DFT results

Formula	Space group	System	Method	Remark	Result	lab value
SnSi6C	P-42m	-	r2SCAN	-	volume 19 Å^3/atom	-
LiO$_4$Cl	I$\bar{4}$2m	-	HSE06	doubtful: it relaxed to a cell whose proportions differ from the given one's by over 8%	ΔH$_f$ -0.6 eV per atom	LiO4Cl (Pnma): formation enthalpy -381 kJ/mol (298.15 K, evaluated thermochemical table)
wurtzite MgSe	P6$_3$mc	under uniaxial strain of +2.25% in the [1$\bar{1}$00] direction	r2SCAN	-	lattice parameter a 4.278 Å; unit-cell parameter c 6.761 Å; theoretical density 3.252 g/cm^3; mean nearest-neighbour (NN) spacing 2.575 Å; shortest bond length from Mg to its first coordination sphere 2.575 Å; longest Mg–X distance (X = first-shell neighbor) 2.586 Å	unstrained MgSe (hexagonal, P63mc): a = 4.145, c = 6.723 Å; unstrained MgSe (rock salt, Fm-3m): density 4.21 g/cm³
CaPt2Zn3	P6/mmm	-	r2SCAN+D3(BJ)	-	density of electronic states g(E) within roughly 0.2 eV on either side of the Fermi level 0.302 states/eV per atom	-
Cu$_2$O	Fm$\bar{3}$m	-	LDA	-	volume 10 Å^3/atom	Cu2O (Pn-3m): volume 12.96 Å³/atom (diffraction)
BaCaAs$_2$	P$\bar{6}$m2	-	PBEsol	-	volume 30 Å^3/atom	-
Ca$_2$La$_2$Al$_3$GaSi$_4$	Cm	-	r2SCAN	-	volume 23 Å^3/atom	-
MgSc$_2$Co$_2$	Immm	at 1.5 gigapascals	PBEsol	without LO-TO splitting	highest phonon wavenumber at q = 0 (without LO–TO splitting) 345 cm⁻¹	-
Y2N	R-3m	-	r2SCAN+SOC	-	ΔH$_f$ -1.2 eV per atom	-
Zr$_2$PtPd	Cmmm	-	r2SCAN	-	ΔH$_f$ -0.8 eV per atom	-
MgRh2NiC	P4/mmm	-2.4% biaxial strain in the (110) plane	WC	-	volume 12 Å^3/atom	-
Zn$_2$SSe	R3m	(0001) biaxial strain, ε = -1%	PBEsol	-	volume 20 Å^3/atom	-
SrCaNb2N2O4	I4mm	-	PBEsol	-	ΔH$_f$ -2.3 eV per atom	-
KSnH	Ama2	-	PBEsol	-	lowest Γ-point phonon frequency excluding acoustic modes (imaginary reported as negative) 42.10 cm⁻¹	-
Fr2CuAgSO3	Cm	-	PBEsol	doubtful	low-frequency dielectric constant 8	-
Ag$_2$CuSbTe$_4$	I$\bar{4}$2m	-	PET-OMAD-S (machine-learned potential)	-	volume 30 Å^3/atom	-
NiAu$_4$Ag	P4/mmm	+4.5% shear, axes [100] and [001]	PBEsol	-	lowest Γ-point phonon frequency excluding acoustic modes (imaginary reported as negative) 46.86 cm⁻¹	-
ZnAsInS$_4$	Imma	-	PBEsol	-	arithmetic mean of the Voigt and Reuss shear moduli 28.95 GPa; polycrystalline Young's modulus (Hill) 77.19 GPa; VRH Poisson's ratio 0.333; polycrystalline longitudinal elastic wave velocity v$_l$ 5.117 km s⁻¹; polycrystalline shear wave velocity 2.561 km s⁻¹	-
RaPdO$_3$	P6$_3$mc	-	PBEsol	-	bulk modulus B$_0$ 68 GPa	-
CsRb2At3	P-3m1	+0.5% biaxial strain in the (0001) plane	AM05	-	total energy per atom referenced to zero strain 0.064 meV atom⁻¹; mean in-plane stress σ$_∥$ (positive = tensile) 0.051 GPa	-
MnIn$_{12}$	Im$\bar{3}$	-	SevenNet-l3i5 (machine-learned potential)	without LO-TO splitting	highest phonon wavenumber at q = 0 (without LO–TO splitting) 89 cm⁻¹	-
chalcopyrite AgAlSe$_2$	I$\bar{4}$2d	under uniaxial strain of +2% in the [100] direction	PBEsol	-	volume 24 Å^3/atom	unstrained AgAlSe2 (I-42d): volume 23.83 Å³/atom (diffraction)
AgCuAsO$_4$	I$\bar{4}$	-	HSE06	doubtful: it relaxed to a cell whose proportions differ from the given one's by over 8%	computed energy band gap 2.8 eV	-
Rh$_6$ZnGaSn$_4$	P6/mmm	-	HSE06	-	second-order elastic constant C$_{33}$ 297.4 GPa; second-order elastic constant C$_{44}$ 69.30 GPa; VRH Poisson's ratio 0.310; polycrystalline longitudinal elastic wave velocity v$_l$ 5.050 km s⁻¹; polycrystalline shear wave velocity 2.648 km s⁻¹; θ$_D$ from elastic constants 332.6 K	-